{"formula": "CaCo2ZrO6", "sg": "#123", "xc": "PBEsol", "formation energy [eV/atom]": -1.99}
{"formula": "ordered Ga0.75Al0.25P0.75Sb0.25", "sg": "#25", "xc": "LDA", "lowest optical phonon at the zone centre (negative if imaginary) [cm⁻¹]": 60.58}
{"formula": "Nb2TiWO8", "sg": "#8", "case": "+1.5% uniaxial strain along [001]", "xc": "PBEsol", "remark": "doubtful", "energy relative to the unstrained cell [meV/atom]": 1.160}
{"formula": "ordered Ta0.25Nb0.75C", "sg": "#221", "xc": "SevenNet-0 (machine-learned potential)", "bulk modulus [GPa]": 303}
{"formula": "Zr3Hg", "sg": "Pm-3n", "experiment": "volume 21.48 Å³/atom (diffraction)", "xc": "LDA", "volume [Å³/atom]": 20.5}
{"formula": "Mo3ReS6Se2", "sg": "#187", "case": "+1.5% uniaxial strain along [1-100]", "xc": "PBE+D3(BJ)", "lattice constant a [Å]": 3.225, "lattice constant c [Å]": 24.25, "density [g/cm³]": 6.328, "mean distance to the nearest neighbour [Å]": 2.419, "shortest distance from Re to its first shell of neighbours [Å]": 2.386, "longest distance from Re to its first shell of neighbours [Å]": 2.391}
{"formula": "Nb2SnO6", "sg": "P-3m1", "xc": "PBEsol", "lowest optical phonon at the zone centre (negative if imaginary) [cm⁻¹]": -40.48}
{"formula": "ZrTaC2", "sg": "#123", "case": "-0.8% biaxial strain in the (001) plane", "xc": "PBE", "density of states within about 0.2 eV of the Fermi level [states/eV per atom]": 0.285, "mean Fermi velocity [10⁵ m/s]": 7.505, "energy relative to the unstrained cell [meV/atom]": 3.483, "mean in-plane stress, positive in tension [GPa]": -5.465}